Calculated properties

* magnesium orthotellurate (R-3): HSE theoretical band gap 5.22 eV
* Ba$_{2}$HfS$_{4}$ (I4/mmm): HSE theoretical band gap 1.66 eV
* malayaite (CaSnSiO$_{5}$): DD-r²SCANH with spin-orbit coupling theoretical band gap 7.13 eV
* KSO$_{2}$Cl (P2$_{1}$): HSE theoretical band gap 4.43 eV
* NaNdO$_{2}$ (I4$_{1}$/amd): HSE (remark: 4f levels left out) theoretical band gap 4.92 eV
* Na$_{3}$Li$_{4}$Zn$_{3}$Cl$_{13}$ (P6$_{3}$): r²SCAN theoretical band gap 5.10 eV
* silver orthothiophosphate (Pmn2$_{1}$): HSE theoretical band gap 2.21 eV; vs experiment: band gap = 2.43 eV (powder, diffuse reflectance)
* NbIrB$_{3}$ (Cmcm): r²SCAN theoretical band gap 0.00 eV